First-principles data

With PBE, we obtain for Cs2MoCl3Br3 (R3m) an E_f of -1.38 eV per atom. With PBE+D3(BJ), we obtain for InCuO (P-42m) (remark: doubtful: it includes the strain energy of another functional's geometry) an E_f of -0.34 eV per atom. Calculations on LiCuBr2 (P4/mmm) with PBE (remark: doubtful: the gap is so narrow that the bands may be crossed or inverted) yield a calculated minimum direct band gap of 1.415 eV. With PBE0, we obtain for spinel Y2CdS4 (+3% biaxial strain in the (001) plane, other dimensions held) a calculated band gap of 2.83 eV. With LDA, we obtain for a sheet of Nb3WS4Se4 an a-axis length of 6.620 Å, a mean nearest-neighbour distance of 2.452 Å, a separation of the outermost nuclei along the surface normal of 3.337 Å, a shortest bond length from S to its first coordination sphere of 2.399 Å and a longest S–neighbour distance in the first coordination sphere of 2.444 Å. Calculations on VPtTe4 (P2/m) (-2.4% uniaxial strain along [100]) with PBE+D3(BJ) yield a density of states within about 0.2 eV of the Fermi energy of 0.614 states/eV per atom, a degree of spin polarisation around EF of 47.74 %, a highest spin moment of any atom of 1.556 μB, an energy relative to the unstrained structure of 2.231 meV/atom and a uniaxial stress σ (positive in tension) of -1.101 GPa. With PBEsol, we obtain for Cu4In3AlO8 (C2/m) an a-axis length of 11.61 Å, a unit-cell edge length b of 3.181 Å, a cell parameter along the c axis of 11.18 Å, a crystal density of 6.135 g/cm³, a mean nearest-neighbour distance of 1.898 Å and an interaxial angle β in the conventional cell of 98.61 degrees. With PBE+U, we obtain for GdRhIn4 (Pmma) an E_f of -0.39 eV per atom. With PBE+D3(BJ), we obtain for Al6P5As (P-4m2) (at 2 GPa) a calculated minimum direct band gap of 1.406 eV. Calculations on Cd3Be3SSe5 (P3m1) with PBE yield a calculated minimum direct band gap of 0.962 eV. Calculations on LaCo2As2 (I4/mmm) (+3% biaxial strain in the (001) plane) with PBEsol yield a mean atomic volume of 17.0 Å³ per atom. When unstrained LaCo2As2 (I4/mmm) is measured, the volume is 17.21 Å³/atom (298 K, diffraction). With MACE-MPA-0 (machine-learned potential), we obtain for CuBiSCl2 (Cmcm) (remark: without LO-TO splitting) a highest Γ-point phonon frequency of 328 cm^-1. With rev-vdW-DF2, we obtain for Cd2Si2As3Cl3 (Cm) a mean atomic volume of 22.4 Å³ per atom. With PBEsol, we obtain for ZrTiO4 (Cmmm) (+0.5% biaxial strain in the (001) plane) an a-axis length of 6.667 Å, a unit-cell edge length b of 6.734 Å, a cell parameter along the c axis of 3.094 Å, a crystal density of 4.855 g/cm³, a mean nearest-neighbour distance of 1.991 Å and a shortest bond length from Ti to its first coordination sphere of 1.966 Å. In experiments on unstrained ZrTiO4 (orthorhombic, Pbcn), the density is 5.15 g/cm³ (theoretical density from unit cell). Calculations on MgCdSe2 (P3m1) with PET-OMat-S (machine-learned potential) yield an incompressibility of 44 GPa. Calculations on Al5P3As2 (R3m) with LDA yield an E_f of -0.55 eV per atom. Calculations on GeSiO4 (P2) (-0.5% uniaxial strain along [001]) with PET-OMAD-S (machine-learned potential) yield a mean atomic volume of 13.2 Å³ per atom. With PBEsol, we obtain for Ti2TaVSi4 (Pmmm) (-0.75% uniaxial strain along [010]) a density of states within about 0.2 eV of the Fermi energy of 0.549 states/eV per atom, an energy relative to the unstrained structure of 0.373 meV/atom and a uniaxial stress σ (positive in tension) of -1.233 GPa. Calculations on Mg3HgSe4 (Pm) with PET-OMat-S+D3(BJ) (machine-learned potential) yield an incompressibility of 49 GPa. Calculations on LiBeP (P4/nmm) (+1% biaxial strain in the (001) plane) with r2SCAN yield a mean atomic volume of 13.2 Å³ per atom. As measured, unstrained LiBeP (P4/nmm) has a volume of 13.15 Å³/atom (diffraction). With r2SCAN, we obtain for high quartz (SiO2) (remark: doubtful) a harmonic average of the effective mass of holes over crystal directions of 3.009 m_e. With PBE, we obtain for cinnabar HgTe (-2% biaxial strain in the (0001) plane) a mean atomic volume of 33.0 Å³ per atom. As measured, unstrained HgTe (F-43m) has a volume of 34.01 Å³/atom (diffraction). With PBE, we obtain for SnF2 (P41212) (remark: doubtful) a cell parameter along the c axis of 8.584 Å, a mean nearest-neighbour distance of 2.120 Å and a shortest bond length from Sn to its first coordination sphere of 2.120 Å. Calculations on Ga4TeSeS2 (P3m1) with MACE-MPA-0+D3(BJ) (machine-learned potential) yield a mean atomic volume of 24.1 Å³ per atom. With PBEsol, we obtain for Sr2HfNbO6 (P4/mmm) an E_f of -3.13 eV per atom. Calculations on η-AuSn4 (Ccce) (+1% biaxial strain in the (001) plane, other dimensions held) with PBEsol yield a density of states within about 0.2 eV of the Fermi energy of 0.452 states/eV per atom, an energy relative to the unstrained structure of 1.778 meV/atom and a mean in-plane stress σ∥ (positive = tensile) of 1.377 GPa. With SevenNet-0 (machine-learned potential), we obtain for CdGaAlSe4 (I-4) a single-crystal elastic constant C44 of 22.45 GPa, a νH of 0.269, a longitudinal sound speed in the polycrystalline material of 3.247 km s⁻¹, a vt (polycrystal) of 1.825 km s⁻¹ and an elastic Debye temperature θD of 201.8 K. Calculations on an ultrathin sheet of Bi2Te2S with PBE0@PBE yield a calculated minimum direct band gap of 2.362 eV. Calculations on cubic CsSnBr3 with PBE+SOC yield a νH of 0.308, a longitudinal sound speed in the polycrystalline material of 2.786 km s⁻¹, a vt (polycrystal) of 1.467 km s⁻¹ and an elastic Debye temperature θD of 141.3 K. Calculations on Li2SnWO6 (P4/m) with PBEsol yield a minimum optical phonon frequency ω_min at the Γ point (imaginary modes negative) of -200.7 cm^-1. Calculations on L21 Co2MnSi with PBE yield a density of states within about 0.2 eV of the Fermi energy of 0.293 states/eV per atom, an average vF of 5.332 10⁵ m/s, a degree of spin polarisation around EF of 99.42 % and a highest spin moment of any atom of 2.851 μB. Measurements on it find an ordered moment of 3.57 μB (Heusler, for Mn). Calculations on NiAs-type AuSn (+2% uniaxial strain along [11-20]) with PBEsol yield a minimum optical phonon frequency ω_min at the Γ point (imaginary modes negative) of 52.70 cm^-1.